{"compound": "trigonal S₂Se₄Ti₃", "space_group": "P3̄m1, #164", "method": "r2SCAN+rVV10", "lowest ω_opt(Γ) (< 0 if imaginary) [cm⁻¹]": 24.96}
{"compound": "LiAg2SbS4", "space_group": "I-4", "method": "SOGGA11", "remark": "without LO-TO splitting", "highest optical phonon frequency at Γ [cm⁻¹]": 336}
{"compound": "HfMgB4", "space_group": "P6/mmm", "system": "2 + 2 superlattice", "method": "HSE12s", "calculated band gap E_g [eV]": 0.00}
{"compound": "tetragonal Br₄CrRb₂", "space_group": "I4/mmm, #139", "system": "on the lattice of Rb2CrCl4", "method": "DFT-r2SCAN", "remark": "without LO-TO splitting", "highest optical phonon frequency at Γ [cm⁻¹]": 278}
{"compound": "tetragonal GeIn₂O", "space_group": "I4̄2d, #122", "method": "DFT-HSE06", "average DOS within approximately ±0.2 eV of the Fermi level [states/eV per atom]": 0.076, "G_VRH [GPa]": 20.04, "Young's modulus E in the Hill approximation [GPa]": 54.92, "stiffness matrix element C11 [GPa]": 77.82, "stiffness matrix element C12 [GPa]": 66.34, "stiffness matrix element C13 [GPa]": 61.53}
{"compound": "orthorhombic ordered CsNa₀.₅Li₀.₅Te₀.₂₅Se₀.₇₅", "space_group": "Fmm2, #42", "system": "at 1.5 GPa", "method": "DFT-PBEsol", "lowest ω_opt(Γ) (< 0 if imaginary) [cm⁻¹]": 47.54}
{"compound": "PtPdS4", "space_group": "P21/c", "system": "on the lattice of PtPdSe4", "method": "optB86b-vdW", "average DOS within approximately ±0.4 eV of the Fermi level [states/eV per atom]": 0.174}
{"compound": "rhombohedral O₃W₂", "space_group": "R3̄c, #167", "method": "MS2", "average DOS within approximately ±0.4 eV of the Fermi level [states/eV per atom]": 0.110}
{"compound": "hexagonal OTi", "space_group": "P6̄2m, #189", "method": "rSCAN", "mean atomic volume [Å³/atom]": 10.3, "experimental value": "OTi (Fm-3m): volume 9.11 Å³/atom (diffraction)"}
{"compound": "monoclinic B₂CoFe₂", "space_group": "P2/m, #10", "method": "DFT-r2SCAN", "net magnetic moment μ [μB per atom]": 1.31}
{"compound": "rhombohedral AuSr", "space_group": "R3̄m, #166", "method": "vdW-DF-C09", "lowest ω_opt(Γ) (< 0 if imaginary) [cm⁻¹]": 38.36}
{"compound": "tetragonal GeSi₅", "space_group": "I4̄m2, #119", "method": "Tersoff (force field)", "mean atomic volume [Å³/atom]": 20.4}
{"compound": "SrZnO2", "space_group": "Cmcm", "method": "optB88-vdW", "mean atomic volume [Å³/atom]": 14.1, "experimental value": "SrZnO2 (Pnma): volume 13.90 Å³/atom (diffraction)"}
{"compound": "orthorhombic Al₂BIn₂Sb₅", "space_group": "Imm2, #44", "method": "DFT-PBEsol", "G_VRH [GPa]": 28.10, "Young's modulus E in the Hill approximation [GPa]": 71.77, "VRH Poisson's ratio": 0.277, "empirical-model Hv [GPa]": 4.243, "longitudinal wave velocity of the polycrystalline aggregate [km/s]": 4.162, "transverse elastic wave velocity in the polycrystal [km/s]": 2.311}
{"compound": "TiRhAl", "space_group": "P63/mmc", "method": "HISS", "lowest ω_opt(Γ) (< 0 if imaginary) [cm⁻¹]": -29.78}
{"compound": "orthorhombic AlO₆Pb₂Ta", "space_group": "Pmm2, #25", "method": "DFT-r2SCAN", "cell parameter a [Å]": 3.954, "lattice parameter b [Å]": 7.836, "c [Å]": 3.954, "crystallographic density D_x [g/cm^3]": 9.738, "mean nearest-neighbour distance [Å]": 2.080}
{"compound": "trigonal HfRh₉V₂", "space_group": "P3̄m1, #164", "system": "+0.8% biaxial strain in the (0001) plane", "method": "DFT-PBEsol", "average DOS within approximately ±0.4 eV of the Fermi level [states/eV per atom]": 0.738, "E_strained − E_unstrained [meV per atom]": 3.246, "average of the two in-plane principal stresses (tension taken as positive) [GPa]": 4.603}
{"compound": "orthorhombic Co₂Ir₂Rh", "space_group": "Cmcm, #63", "method": "optB88-vdW", "net magnetic moment μ [μB per atom]": 0.36}
{"compound": "cubic Ni₄RhTa", "space_group": "F4̄3m, #216", "method": "DFT (LDA)", "average DOS within approximately ±0.2 eV of the Fermi level [states/eV per atom]": 1.154}
{"compound": "orthorhombic AlCu", "space_group": "Cmmm, #65", "method": "BEEF-vdW", "average DOS within approximately ±0.4 eV of the Fermi level [states/eV per atom]": 0.303}
{"compound": "orthorhombic PS₃Tl", "space_group": "Immm, #71", "system": "on the lattice of CsPS3", "method": "DFT-r2SCAN", "calculated minimum direct energy gap [eV]": 2.147}
{"compound": "monoclinic AcRb₂S₄Y", "space_group": "P2/m, #10", "method": "DFT-PBEsol", "K_0 [GPa]": 41}
{"compound": "tetragonal AgAlZr₂", "space_group": "P4/mmm, #123", "method": "DFT-PBEsol", "Debye temperature from elastic constants [K]": 334.9}
{"compound": "tetragonal AlMoZn₂", "space_group": "P4/mmm, #123", "method": "DFT-PBEsol", "Debye temperature from elastic constants [K]": 429.9}